[DFT (r2SCAN)] MnNi2Pt3 (Cmmm), (151) surface: surface energy per unit area = 2.08 J/m²
[G0W0 from r2SCAN] Cs2Sr2Te3 (R-3m, No. 166): calculated G₀W₀ quasiparticle band gap = 3.08 eV
[DFT (r2SCAN)] B10Mo7Nb2Ru (P1, No. 1): cell volume per atom = 10.4 Å³ per atom
[DFT (r2SCAN)] IrSi2 (111) (Fm-3m, No. 225): work function Φ = 5.09 eV
[r2SCAN+U] Aurivillius-phase barium bismuth titanate (Cmc21, No. 36): shear modulus = 49 GPa, elastic modulus (E) = 122 GPa
[HSE06+D3] B15N16P (P-3m1, No. 164): enthalpy of formation = -1.24 eV per atom
[DFT (r2SCAN)] ordered Na6MgIn4GeSe2.5S9.5 (Pm, No. 6): cell volume per atom = 21.0 Å³ per atom
[DFT (r2SCAN)] Zr4TiN (C2/c): cell volume per atom = 19.2 Å³ per atom
[r2SCAN+rVV10] KNa3Pb4Te2Se4 (R-3m): enthalpy of formation = -0.82 eV per atom
[hybrid DFT (HSE06)] silica (P6/mmm, No. 191): calculated minimum vertical gap between the valence and conduction bands = 7.13 eV [expt.: SiO2 (P42/mnm): optical gap = 8.75 eV (single crystal, 290 K, optical absorption threshold)]
[r2SCAN+U] FeVSi2O6 (Pna21): cell volume per atom = 11.1 Å³ per atom
[r2SCAN+rVV10] GaTe4Y5 (R-3m, No. 166): bulk modulus B = 63 GPa
[DFT (r2SCAN)] Ba2O12Si3Ti2 (P213, No. 198): shear modulus = 55 GPa, elastic modulus (E) = 141 GPa
[DFT (r2SCAN)] CNbTa (01-13) (P3m1, No. 156): surface energy per unit area = 3.04 J/m²
[r2SCAN+rVV10] Sc2HfC2Bi2 (R-3m): cell volume per atom = 19.6 Å³ per atom
[r2SCAN+rVV10] NiTe3 (10-1) (C2/m, No. 12), spin-unpolarized: work function Φ = 4.71 eV